| Compound | Space group | Case | Functional | Remark | Result | measured |
|---|---|---|---|---|---|---|
| CoFeSiTi | P4222 | - | SevenNet-0 (machine-learned potential) | - | polycrystalline transverse sound velocity 2.976 km s⁻¹; Debye temperature derived from elastic moduli 440.5 K | - |
| 2H-barium nickelate | P63/mmc | (0001) plane strained biaxially by +2%, remaining dimensions unchanged | r²SCAN | - | mean in-plane normal stress in the tension-positive convention 4.195 GPa | - |
| Mn3P | Cmcm | - | GGA-PBEsol | not the ground state | density of states within about 0.2 eV of the Fermi energy 0.891 states/eV per atom; degree of spin polarisation around EF -19.32 %; largest atomic spin magnetic moment 1.834 Bohr magnetons | - |
| Co2IrMo2Pt3 | Pmm2 | - | GGA-PBEsol | - | lowest zone-centre optic mode frequency (negative when imaginary) 64.76 1/cm | - |
| F6NiTa | C2/m | - | r2SCAN+rVV10 | - | mean atomic volume 13.4 Å³ per atom | - |
| phenacite-type zinc germanate | - | ε = -3% along [0001], all other strain components zero | rigid-ion Morse (force field) | without LO-TO splitting | highest-frequency Γ mode without LO–TO splitting 913 1/cm | unstrained Zn2GeO4 (R-3): highest zone-centre phonon = 802 cm⁻¹ (micro-Raman) |
| CoPt2Al2 | Imm2 | on the lattice of CoAg2Al2 | r²SCAN | doubtful | density of states within about 0.2 eV of the Fermi energy 0.644 states/eV per atom; degree of spin polarisation around EF -56.97 % | - |
| CoF6Tl | R-3 | - | PET-OMat-S (machine-learned potential) | - | bulk modulus B0 24 GPa | - |
| C6HfZr5 | P6/mmm | - | r2SCAN+D3(BJ) | - | mean atomic volume 13.4 Å³ per atom | - |
| NbS6SnTi | P-31c | - | HSE06+D3(BJ) | doubtful: it includes the strain energy of another functional's geometry | enthalpy of formation -1.02 eV atom⁻¹ | - |
| Ti2Ni7 | C2/m | - | DFT-LDA | - | computed Eg 0.00 eV | - |
| Hg2S5Se2Zn5 | R3m | - | HSE | - | computed direct band gap 1.720 eV | - |
| Zn4P | Pm-3m | - | PET-OMAD-S (machine-learned potential) | - | lowest zone-centre optic mode frequency (negative when imaginary) -98.97 1/cm | - |
| As2O8PbTi | C2/m | +3% (010) biaxial strain | GGA-PBEsol | doubtful | direction-averaged hole mass mh (harmonic mean) 2.223 m_0 | - |
| NbW8 | I4/mmm | - | rev-vdW-DF2 | doubtful: it includes the strain energy of another functional's geometry | enthalpy of formation -0.03 eV atom⁻¹ | - |
| OSZn2 | Pmmn | - | optB86b-vdW | doubtful: it includes the strain energy of another functional's geometry | enthalpy of formation -1.03 eV atom⁻¹ | - |
| CoNiPd | Imm2 | +1.6% (001) biaxial strain | GGA-PBEsol | - | mean atomic volume 12.1 Å³ per atom | - |
| BaSn4Sr | P2/m | - | r²SCAN | - | theoretical density 5.611 g/cm3; nearest-neighbor distance averaged over all atoms 3.088 Å; unit-cell edge length a 5.553 Å; cell length b 4.650 Å; cell length c 8.021 Å; angle between the a and c axes of the conventional cell 90.25 ° | - |
| CuF2O3W | P21/m | at 4 GPa | r²SCAN | - | magnetization M 0.14 μB per atom | - |
| MgRhSi2 | P21/m | - | DFT-LDA | - | density of states within about 0.2 eV of the Fermi energy 0.332 states/eV per atom | - |
| Ba2PdRhSn4 | Amm2 | - | BEEF-vdW | - | enthalpy of formation -0.66 eV atom⁻¹ | - |
| GeS2SiY4 | Cmmm | - | OFR2 | - | density of states within about 0.2 eV of the Fermi energy 0.182 states/eV per atom | - |
| Au4GeSb2Sn | Imma | Imma site ordering, fraction of unlike pairs = 62% | PET-MAD-S 1.6 (machine-learned potential) | doubtful: it relaxed to a cell whose proportions differ from the given one's by over 8% | mean atomic volume 22.2 Å³ per atom | - |
| Rb2S4SeTe | P1 | -2.4% axial strain in the [001] direction | HSE | - | unit-cell edge length a 6.398 Å; cell length b 6.277 Å; cell length c 7.179 Å; theoretical density 3.238 g/cm3; nearest-neighbor distance averaged over all atoms 2.465 Å; distance from tellurium to the closest atom in its first coordination shell 2.646 Å | - |